DFT results

Q: What does PBEsol give for Li$_7$TaO$_6$ (R3) (-1.5% (11$\bar{2}$0) biaxial strain)?
A: The static k value is 12.3.

Q: What does r²SCAN give for La$_3$TaO$_7$ (C222$_1$)?
A: The static k value is 46.2.

Task: estimate the r²SCAN result for Rb$_2$SCl$_6$ (Fm$\bar{3}$m) (-0.5% axial strain in the [111] direction).
Answer: static k value 7.8

Task: estimate the PBEsol result for LaCN$_2$I (P2$_1$/m).
Answer: static k value 15.3

Task: estimate the PBEsol result for Fr$_2$CsK$_3$Cl$_6$ (C2/m).
Answer: static k value 6.0

Task: estimate the r²SCAN result for Sn2O3 (P21/c) (on the lattice of Pb2O3).
Answer: static k value 19.9

Q: What does PBEsol give for RbNaCdTe$_2$ (I$\bar{4}$m2) (remark: doubtful)?
A: The static k value is 13.8.

Q: What does r²SCAN give for ClN3Pb (P2_1/m) (uniaxially strained by +2.4% along [001])?
A: The static k value is 44.3.

Task: estimate the PBEsol result for CdBi$_2$PbO$_6$ (R3).
Answer: static k value 33.1

Task: estimate the PBEsol+U result for Fr$_2$CuAgO$_4$ (Amm2) (remark: doubtful).
Answer: static k value 7.7

Q: What does PBEsol give for Sr$_3$SeTe$_2$ (P$\bar{3}$m1)?
A: The static k value is 11.7.

As measured, unstrained GeO2 (P42/mnm) has a static permittivity of 14.5 (single crystal, in the basal plane, infrared reflectance).
Q: What does PBEsol give for alpha-quartz GeO2 (P3121) (-0.8% uniaxial strain along [1-100])?
A: The static k value is 6.4.

When CO2 (Pa-3) is measured, the static permittivity is 2.12 (polycrystal, 96% dense, time-domain reflectometry).
Task: estimate the PBEsol result for CO$_2$ (Cc).
Answer: static k value 7.1

Task: estimate the r²SCAN result for NaLuO$_2$ (P6$_3$/mmc) (under 4 GPa).
Answer: static k value 12.5

Task: estimate the PBEsol result for RbLiHgTe (F$\bar{4}$3m).
Answer: static k value 42.7

Task: estimate the PBEsol result for Rb$_2$ZnSiTe$_4$ (I$\bar{4}$2m) (remark: doubtful).
Answer: static k value 10.0

Q: What does r²SCAN give for Cs$_2$AgAs (Cmcm) (+4.5% (001) biaxial strain)?
A: The static k value is 12.4.

Q: What does r²SCAN give for Li$_2$AgAsS$_4$ (I$\bar{4}$2m) (+4.5% (100) biaxial strain)?
A: The static k value is 7.9.

Task: estimate the r²SCAN result for ReO3-type ScF$_3$.
Answer: static k value 7.4

Q: What does PBEsol give for KNa$_3$Cu$_2$As$_2$ (Pm) (remark: doubtful)?
A: The static k value is 16.4.

Q: What does r²SCAN give for NaLi2N9 (C2/m)?
A: The static k value is 8.5.

Q: What does r²SCAN give for CuNbO$_3$ (C2/m) (-3% (100) biaxial strain) (remark: doubtful)?
A: The static k value is 19.7.

Q: What does r2SCAN+D4 give for Li2AgPS4 (I-42m)?
A: The static k value is 7.3.

Q: What does PBEsol give for MgB$_2$SeS$_3$ (Cm)?
A: The static k value is 14.9.

Task: estimate the PBEsol result for NaMgZnBO$_3$Br$_2$ (R3).
Answer: static k value 6.3

Q: What does AM05 give for half-Heusler ZrPdGe (remark: doubtful)?
A: The static k value is 22.6.

Q: What does PBEsol give for MgHgZn$_2$S$_4$ (I$\bar{4}$2m)?
A: The static k value is 10.2.

Task: estimate the r²SCAN result for Ag$_2$ScInS$_4$ (I$\bar{4}$) (under +1.2% shear between [001] and [100]).
Answer: static k value 9.1

Measurements on SnO2 (P42/mnm) find a static permittivity of 9 (ceramic).
Q: What does BLYP give for alpha-PbO2-type SnO$_2$ (remark: doubtful)?
A: The static k value is 13.6.

Task: estimate the PBEsol result for Rb$_2$KI$_3$ (P$\bar{3}$m1).
Answer: static k value 5.4

Q: What does PBEsol give for Hf$_2$GeN$_4$ (I$\bar{4}$2d) (-1.2% axial strain in the [001] direction)?
A: The static k value is 31.0.

Q: What does PBEsol give for Ba2SrBr6 (P-62m)?
A: The static k value is 10.7.